Calculated properties

optB86b-vdW predicts that Pt2In3 (space group P-3m1) (-1.5% uniaxial strain along [0001]) has a DOS near E<sub>F</sub> (about ±0.2 eV) of 0.257 states/eV per atom.
DFT (LDA) predicts that CBrN (space group Imm2) (remark: without LO-TO splitting) has an ω<sub>max</sub>(Γ) of 2209 cm^-1. When CBrN (Pmmn) is measured, the highest zone-centre phonon is 2190 cm⁻¹ (polycrystal, 78 K, Raman).
DFT-r2SCAN predicts that Mo1 Ta1 W6 (space group #65) (remark: doubtful) has a DOS near E<sub>F</sub> (about ±0.2 eV) of 0.370 states/eV per atom.
DFT-r2SCAN gives Pd1 S1 (space group #194) (-1% biaxial strain in the (0001) plane) a cell volume per atom of 16.1 Å³/atom. As measured, unstrained Pd1 S1 (P42/m) has a volume of 17.08 Å³/atom (diffraction).